Calculated properties

Task: estimate the r²SCAN result for monoclinic Ba2ZnSi (barium zinc silicide) (space group P21/m).
Answer: mean net atomic charge of Ba from Bader analysis 1.12 e, mean net atomic charge of Zn from Bader analysis -0.70 e and mean net atomic charge of Si from Bader analysis -1.54 e

Q: What does r²SCAN give for monoclinic Li3Cd2IrO6 (lithium cadmium iridium oxide) (space group C2/m)?
A: The net magnetic moment μ is 0.00 Bohr magnetons per atom.

Q: What does r²SCAN give for monoclinic Sr-Ag compound Sr2Ag (space group C2/m)?
A: The reflectance at 450 nm is 59 %, the reflectance at 550 nm is 63 %, the reflectance at 633 nm is 66 % and the reflectance at 650 nm is 67 %.

Q: What does r²SCAN+rVV10 give for orthorhombic Tl2Pu2Cl7 (thallium plutonium chloride) (space group Cmmm)?
A: The E_f is -2.01 eV atom⁻¹.

Q: What does r²SCAN give for tetragonal BaRh4As2 (barium rhodium arsenide) (space group P42/mnm)?
A: The electric field gradient (EFG) Vzz at arsenic nuclei is 3.33 ×10²¹ V/m², the electric field gradient asymmetry η at the arsenic nucleus is 0.88, the As quadrupolar coupling constant CQ (absolute value) is 25.0 MHz and the highest nuclear quadrupole resonance frequency of arsenic is 14.0 MHz.

Q: What does r²SCAN+U+rVV10 give for monoclinic Cs2AgCu2Br6 (cesium silver copper bromide) (space group C2/m)?
A: The volume is 30.8 Å^3/atom.

Q: What does r²SCAN give for MnNp3N6 (space group Cmc21)?
A: The Mn spin moment magnitude (with SOC) is 1.71 Bohr magnetons, the N spin moment magnitude (with SOC) is 0.13 Bohr magnetons and the net spin moment with SOC is 9.57 μB per formula unit.

Q: What does r²SCAN give for the 99Ru Mössbauer parameters of cubic RuRhGaGe (ruthenium rhodium gallium germanide) (space group F-43m)?
A: The Ru Mössbauer isomer shift with respect to ruthenium metal is -0.68 mm/s and the Ru quadrupole coupling constant is 0.00 mm/s.

Task: estimate the r²SCAN result for TiAuGa (space group P63/mmc).
Answer: imaginary dielectric function ε2 (interband only) at 3 eV 15 and imaginary dielectric function ε2 (interband only) at 5 eV 10

Q: What does r²SCAN give for rhombohedral Sr-Ca-Mg compound Sr3CaMg8 (space group R3m)?
A: The bare intraband plasma frequency ħω_p is 4.24 eV, the first (lowest) plasmon energy is 9.62 eV, the LSPR quality factor −ε′/ε″ (λ = 633 nm) is 2.4, the opaque-surface solar absorptance α_sol is 23 %, the daylight transmittance of a 10 nm film is 53 % and the width of the photon-energy range with hyperbolic dispersion is 0.00 eV.

Q: What does r²SCAN give for tetragonal Ru-Ag-Sn compound RuAgSn4 (space group I4/mcm)?
A: The electric field gradient (EFG) Vzz at tin nuclei is 11.8 ×10²¹ V/m² and the electric field gradient asymmetry η at the tin nucleus is 0.64.

Task: estimate the r²SCAN result for orthorhombic Rb2K2F5 (rubidium potassium fluoride) (space group Cmce).
Answer: closest K–F contact distance 2.64 Å, nearest-neighbour spacing d(F–F) 2.69 Å and closest Rb–F contact distance 2.70 Å

Task: estimate the r²SCAN result for orthorhombic CdPH (space group Ama2).
Answer: H quadrupolar coupling constant CQ (absolute value) 0.122 MHz and highest nuclear quadrupole resonance frequency of hydrogen 0.092 MHz

Q: What does HSE06 give for orthorhombic Na3SrEu2Sb3 (sodium strontium europium antimonide) (space group Amm2)?
A: The calculated band gap Eg is 1.08 eV.

Task: estimate the r²SCAN result for tetragonal BaAu2Si2 (barium gold silicide) (space group I4/mmm).
Answer: E_f -0.47 eV atom⁻¹

Q: What does r²SCAN give for hexagonal Nd2RhSi3 (neodymium rhodium silicide) (space group P6/mmm)?
A: The mean net atomic charge of Nd from Bader analysis is 1.57 e, the mean net atomic charge of Rh from Bader analysis is -1.37 e and the mean net atomic charge of Si from Bader analysis is -0.59 e.

Q: What does r²SCAN+rVV10 give for monoclinic BaPdNpTe3 (barium palladium neptunium telluride) (space group P21/m)?
A: The E_f is -1.32 eV atom⁻¹.

Task: estimate the r²SCAN+U shifted to the HSE06 gap result for monoclinic Mo3(PO4)4 (space group P21/c).
Answer: calculated excess of the optical onset over the energy gap 0.03 eV, direct optical absorption onset E_onset at 10 μm⁻¹ 3.72 eV, α at 589 nm (direct transitions only) 3.4 per μm and theoretical maximum power conversion efficiency of a 0.5 μm thick solar cell from direct absorption 24.3 %

Task: estimate the r²SCAN+rVV10 result for triclinic PuC10O2N2H10Cl4 (space group P-1).
Answer: effective density of states for holes at room temperature 4e+20 cm^-3, E(VB) − E(VB−1) in the spin channel of the valence-band maximum 0.23 eV and energy offset to the valence-band maximum of the other spin channel 0.40 eV

Task: estimate the r²SCAN+U result for triclinic Fe5Ti3O12 (iron titanium oxide) (space group P1).
Answer: hole effective mass at 2 degrees from the direction perpendicular to the bc plane 9.0 m₀ and hole effective mass at 4° from the normal to the ac plane 36 m₀

Q: What does r²SCAN give for cubic Laves phase PrMg2?
A: The volume is 27.6 Å^3/atom.
In the lab, it shows a volume of 27.33 Å³/atom (diffraction).

Q: What does r²SCAN give for cubic La-Ni-Ag compound La12Ni6Ag (space group Im-3)?
A: The shear modulus μ is 11.8 GPa, the elastic modulus (E) is 32.0 GPa, the lateral contraction ratio ν is 0.36, the crystal density is 6.76 g cm⁻³, the bulk modulus of elasticity is 37.7 GPa and the universal anisotropy index (5G_V/GR + KV/KR − 6) is 0.17.

Q: What does r²SCAN+rVV10 give for rhombohedral Cs4BeSb2 (cesium beryllium antimonide) (space group R-3m)?
A: The volume is 49.1 Å^3/atom.

Q: What does r²SCAN give for orthorhombic V-Fe-Pd compound VFe2Pd6 (space group Fmmm)?
A: The bulk elastic modulus is 171 GPa.